Simulation summary

r²SCAN gives Fe4Mn (space group C2/m) (+2.4% biaxial strain in the (001) plane) a net moment of 2.73 μB/atom.

DD-RSH-CAM predicts that B5P2AsSb2 (space group P1) (P1 order with 44% unlike pairs) has a computed band gap of 1.47 eV.

DSH gives InScTeS5 (space group P1) a computed smallest direct gap of 2.952 eV.

rev-vdW-DF2 predicts that Mo3NbS4Se4 (space group P-6m2) has a volume of 19.4 Å³/atom.

r²SCAN gives Au2Nb3 (space group I4/mmm) (-3% uniaxial strain along [001]) a lattice constant a of 3.435 Å, a lattice constant c of 14.83 Å, a density of 12.77 g/cm³, a mean distance to the nearest neighbour of 2.842 Å, a shortest distance from Au to its first shell of neighbours of 2.839 Å and a longest distance from Au to its first shell of neighbours of 3.435 Å. Experiment gives unstrained Au2Nb3 (I4/mmm) a = 3.38, c = 15.18 Å (diffraction).

GGA-PBEsol predicts that Y2Mn3RuSi4 (space group P-4m2) has a density of states within about 0.2 eV of the Fermi level of 0.400 states/eV per atom, a spin polarisation near the Fermi level of -0.32 %, a shear modulus (Hill average) of 81.19 GPa, a Young's modulus (Hill average) of 206.3 GPa, an elastic constant C11 of 222.9 GPa and an elastic constant C12 of 126.5 GPa.

GGA-PBEsol predicts that LaMnGe (space group P4/nmm) (-1% uniaxial strain along [001]) has a lattice constant a of 4.079 Å, a lattice constant c of 7.339 Å, a density of 7.247 g/cm³, a mean distance to the nearest neighbour of 2.661 Å, a shortest distance from Mn to its first shell of neighbours of 2.468 Å and a longest distance from Mn to its first shell of neighbours of 2.468 Å. As measured, unstrained LaMnGe (P4/nmm) has a = 4.254 Å.

GLLB-SC gives Sn3Zr2SSe9 (space group P3m1) a computed band gap of 0.91 eV.

r²SCAN predicts that TaHf7 (space group I4/mmm) (remark: doubtful: the cells may differ in a second way, such as a distortion that only some of them made, so their differences needn't come from the stated change) has an energy of formation of 0.18 eV/atom.

GGA-PBEsol predicts that Ga2CuHf (space group Cmcm) has a computed band gap of 0.00 eV.

rev-vdW-DF2 gives V2CAs2 (space group R-3m) (+0.75% biaxial strain in the (0001) plane) (remark: doubtful: the average over energy may be far from the value at the Fermi level itself, and can even change the other way) a density of states within about 0.2 eV of the Fermi level of 0.704 states/eV per atom.

GW (G0W0@r2SCAN) gives Zn4HgCdSe6 (space group P3m1) a computed smallest direct gap of 1.148 eV.

SOGGA11 gives Zn2NiCo11Ru2 (space group I4/mmm) (-2% biaxial strain in the (001) plane) a density of states within about 0.4 eV of the Fermi level of 1.636 states/eV per atom, a spin polarisation near the Fermi level of -19.68 % and a largest spin moment on one atom of 1.156 μB.

HSE predicts that ZnAgCr4Se8 (space group F-43m) has a volume of 21.4 Å³/atom.

evGW0@r2SCAN predicts that Rb3ClBr2 (space group P-3m1) (on the lattice of Cs3ClBr2) has a computed smallest direct gap of 7.366 eV.

LDA gives MgSnPbSe3 (space group Imm2) a computed smallest direct gap of 0.839 eV.

r²SCAN predicts that TiPtSi2 (space group Pmmm) has an energy of formation of -0.55 eV/atom.

MEAM (force field) gives Ni2Fe3Mn2 (space group I4mm) (-2% biaxial strain in the (110) plane) an energy relative to the unstrained cell of 4.468 meV/atom and a mean in-plane stress, positive in tension of -3.251 GPa.

LDA+U predicts that NiBaC2O6 (space group R-3m) (remark: not the ground state) has a net moment of 0.20 μB/atom.

GGA-PBEsol predicts that BaSb3 (space group P21/c) (-2.4% biaxial strain in the (001) plane) has a volume of 33.8 Å³/atom.

GGA-PBEsol gives CdCa3O (space group Pm-3m) a bulk modulus of 51 GPa.

evGW0@r2SCAN gives B8 BaO (-0.8% biaxial strain in the (11-20) plane) a computed smallest direct gap of 3.983 eV and a median energy of the optical transitions of 9.375 eV. When unstrained BaO (NaCl type, Fm-3m) is measured, the smallest direct gap is 3.98 eV (single crystal, 2 K, direct gap at X point).

PET-OMat-S (machine-learned potential) predicts that ordered Hf2CoAs0.75P0.25 (space group Cm) has a bulk modulus of 149 GPa.

PBEsol+DMFT gives MgRh4Al3 (space group Cmmm) a largest lasting moment of a d shell in the paramagnet of 0.032 μB, a largest instantaneous moment of a d shell of 1.088 μB and a mass enhancement of the quasiparticles of 1.076.